At the r²SCAN level, CsCl-type LuCd in Pm-3m (remark: without LO-TO splitting) shows a highest-frequency Γ mode without LO–TO splitting of 112 1/cm.

According to PBE, TiO2 in P42/nmc (remark: without LO-TO splitting) has a highest-frequency Γ mode without LO–TO splitting of 633 1/cm. As measured, TiO2 (rutile, P42/mnm) has a highest zone-centre phonon of 826 cm⁻¹ (B2g, highest Raman-active mode).

According to PBEsol, cubic SrTiO3 in Pm-3m (6 GPa) (remark: without LO-TO splitting) has a highest-frequency Γ mode without LO–TO splitting of 569 1/cm. Experimentally, SrTiO3 (cubic perovskite, Pm-3m) at ambient pressure has a highest zone-centre phonon of 546 cm⁻¹ (earlier experimental reports).

At the PBE level, SrGeO3 in R32 (15 GPa) (remark: without LO-TO splitting) shows a highest-frequency Γ mode without LO–TO splitting of 790 1/cm.

According to PBE, hcp Pb (remark: without LO-TO splitting) has a highest-frequency Γ mode without LO–TO splitting of 62 1/cm.

At the PET-MAD-S 1.6 (machine-learned potential) level, CdSn4SeTe4 in I4mm (remark: without LO-TO splitting) shows a highest-frequency Γ mode without LO–TO splitting of 134 1/cm.

At the PET-OMat-S (machine-learned potential) level, Hf2CoNi2Si4 in Imm2 (remark: without LO-TO splitting) shows a highest-frequency Γ mode without LO–TO splitting of 413 1/cm.

According to PBE, delafossite CuInO2 (+2.25% equibiaxial strain in (0001)) (remark: without LO-TO splitting) has a highest-frequency Γ mode without LO–TO splitting of 618 1/cm. When unstrained CuInO2 (3-layer polytype, R-3m) is measured, the highest zone-centre phonon is 678 cm⁻¹ (powder, Raman).

At the PET-OMat-S (machine-learned potential) level, RuCo2NiSi8 in C2/m (remark: without LO-TO splitting) shows a highest-frequency Γ mode without LO–TO splitting of 364 1/cm.

At the PET-OMat-S (machine-learned potential) level, InGaAlP3 in P3m1 (remark: without LO-TO splitting) shows a highest-frequency Γ mode without LO–TO splitting of 423 1/cm.

According to PET-OMAD-S+D3(BJ) (machine-learned potential), In2SeS in P-3m1 (-4.5% equibiaxial strain in (0001)) (remark: without LO-TO splitting) has a highest-frequency Γ mode without LO–TO splitting of 322 1/cm.

At the MACE-MPA-0 (machine-learned potential) level, wurtzite SiGe in P63mc (-3.6% axial strain along [0001] at fixed cross-section) (remark: without LO-TO splitting) shows a highest-frequency Γ mode without LO–TO splitting of 343 1/cm. In the lab, Si0.5Ge0.5 (diamond-type random alloy, Fd-3m) shows a highest zone-centre phonon of 490 cm⁻¹ (film, 300 K, Raman scattering).

At the MACE-MPA-0 (machine-learned potential) level, Pb3Ti2SnO9 in Cm (remark: without LO-TO splitting) shows a highest-frequency Γ mode without LO–TO splitting of 757 1/cm.

At the PW91 level, BeY2As2Te in P-6m2 (remark: doubtful; without LO-TO splitting) shows a highest-frequency Γ mode without LO–TO splitting of 842 1/cm.

According to PBEsol, PtSe in P42/mmc (remark: without LO-TO splitting) has a highest-frequency Γ mode without LO–TO splitting of 285 1/cm.

According to SevenNet-0 (machine-learned potential), Ti3Ta3C4Si2 in P3m1 (remark: without LO-TO splitting) has a highest-frequency Γ mode without LO–TO splitting of 643 1/cm.